compound & symmetry & system & method & remark & result & experiment \\
\hline
trigonal W2Mo2Se7Te & P3m1 & - & PBE+D3(BJ) & - & CBM effective mass 0.55 m_e & - \\
orthorhombic AlTaO4 & Cmc2_1 & - & SevenNet-0 (machine-learned potential) & - & average volume per atom 12.2 Å³ per atom & AlTaO4 (C2/m): volume 11.73 Å³/atom (diffraction) \\
trigonal SnSi4C5 & P3m1 & - & HSE06@PBE & - & calculated Eg^dir 3.198 eV & - \\
orthorhombic WMo2 & Fmmm & (001) plane strained biaxially by +1.5% & SevenNet-l3i5 (machine-learned potential) & - & softest optical mode frequency at q = 0 (negative if unstable) 71.81 cm^-1 & - \\
orthorhombic Pb2FeO3 & Immm & - & GGA-PBE & - & calculated band gap 0.00 eV & - \\
SiO2 & C2 & - & WC & - & enthalpy of formation -2.74 eV/atom & SiO2 (phase not stated): formation enthalpy -911 kJ/mol, or -3.15 eV/atom \\
cubic CaRuO3 & - & - & LDA & - & near-Fermi-level density of states (DOS, window half-width ≈ 0.2 eV) 0.764 states/eV per atom; spin polarization ratio near the Fermi energy 14.99 %; maximum local spin moment 0.714 Bohr magnetons & - \\
hexagonal close-packed Mg & - & pressurized to 4 GPa & RPBE+D3 & doubtful & mean Fermi velocity ⟨vF⟩ 8.937 10⁵ m/s & - \\